[LDA] HfMnAuRh (space group #216): density of electronic states g(E) within roughly 0.2 eV on either side of the Fermi level = 0.760 states/eV per atom, avg. Fermi velocity v_F = 5.012 10⁵ m/s, spin polarisation in the vicinity of the Fermi level = -23.03 %, largest on-site spin moment = 3.761 μ_B
[HSE06@PBE] Cs₂Te₃ (space group #36), ε_[100] = -2%, uniaxial: calculated minimum direct band gap = 1.201 eV
[PET-OMAD-S (machine-learned potential)] HgZn4S2Te3 (space group Cm): mean atomic volume = 25.3 Å3/atom
[GGA-PBEsol] CrCo₄Rh₂Pd (space group #115) (remark: doubtful): formation energy = 0.05 eV/atom
[HSE] Cr₂PdB₂ (space group #71) (remark: not the ground state; doubtful): calculated band-gap energy = 0.00 eV
[r²SCAN+D4] MgCdS₂ (space group #123): mean atomic volume = 18.9 Å3/atom
[HSE] Fe₄Ni₅ (space group #139) (remark: doubtful: it relaxed to a cell whose proportions differ from the given one's by over 8%): mean atomic volume = 11.7 Å3/atom
[HSE06+D3] C₂H₄N₂Te₂ (space group #14): calculated minimum direct band gap = 1.921 eV
[TASK] SnVMoS₆ (space group #156), at 2 GPa: density of electronic states g(E) within roughly 0.2 eV on either side of the Fermi level = 0.260 states/eV per atom, spin polarisation in the vicinity of the Fermi level = 53.68 %, largest on-site spin moment = 1.464 μ_B
[MACE-MPA-0 (machine-learned potential)] Ba₂CaSeO₆ (space group #225): polycrystalline P-wave velocity = 5.590 km s⁻¹, polycrystalline shear wave velocity = 3.258 km s⁻¹, elastic Debye temperature θ_D = 442.7 K
[HSE] BaTl₂Se₂O₈ (space group #166): electron band mass = 0.89 m0
[GGA-PBEsol] zircon-type BiVO₄, ε_[001] = +0.75%, uniaxial: mean atomic volume = 14.3 Å3/atom; vs experiment: unstrained BiVO4 (I41/amd): volume 14.63 Å³/atom (diffraction)